Calculated properties

DFT (PBEsol) predicts that Ruddlesden-Popper Sr2SnO4 [I4/mmm] has a volume of 14.8 Å³/atom.

DFT (PBEsol) gives ZnTlGaO4 [R3m] (under an applied pressure of 3 GPa) a volume of 12.1 Å³/atom.

PBE+U gives Mg5ZrCr4O15 [Pmm2] a volume of 12.8 Å³/atom.

DFT (PBE) predicts that Sc3GaN4 [R-3m] has a volume of 11.0 Å³/atom.

DFT (PBE) gives 8H-SiC [P63mc] (-0.8% uniaxial strain along [1-100]) a volume of 10.4 Å³/atom. As measured, unstrained SiC (8-layer polytype, P63mc) has a volume of 10.34 Å³/atom (diffraction).

MACE-MPA-0 (machine-learned potential) predicts that Ti2Zr2MoC5 [R3m] ((0001) plane strained biaxially by -1.5%) has a volume of 11.2 Å³/atom.

PET-MAD-S 1.6+D3(BJ) (machine-learned potential) gives AlB3N4 [Imm2] a volume of 10.2 Å³/atom.

PET-OMat-S (machine-learned potential) predicts that alpha-cristobalite-like CO2 [P41212] (-1.2% biaxial strain in the (001) plane) has a volume of 7.7 Å³/atom. Measurements on unstrained CO2 (Pa-3) find a volume of 14.82 Å³/atom (150 K, diffraction).

DFT (LDA) predicts that Ti2CO2 [I-4m2] has a volume of 11.8 Å³/atom.

DFT (PBE) predicts that SnPbSi2O8 [Pmmm] has a volume of 11.0 Å³/atom.

SevenNet-0 (machine-learned potential) gives Pb4C3Ge [P-4m2] ((001) plane strained biaxially by +1%) (remark: doubtful: it relaxed to a cell whose proportions differ from the given one's by over 8%) a volume of 22.6 Å³/atom.

SevenNet-l3i5 (machine-learned potential) gives Pb3HfTi2O9 [Pmm2] a volume of 13.9 Å³/atom.

MACE-MPA-0 (machine-learned potential) predicts that Bi2MnFeO6 [R3] ((0001) plane strained biaxially by +1%) has a volume of 13.1 Å³/atom.

DFT (PBE) predicts that ordered Ge0.75Si0.25 [P-4m2] (uniaxially strained by -0.75% along [100]) has a volume of 22.9 Å³/atom.

MACE-MPA-0 (machine-learned potential) gives rock-salt YSb [Fm-3m] (at 3 GPa) a volume of 28.7 Å³/atom. As measured, YSb (Fm-3m) at ambient pressure has a volume of 29.28 Å³/atom (diffraction).

DFT (PBE) gives Pt3Al3BC [Amm2] a volume of 14.9 Å³/atom.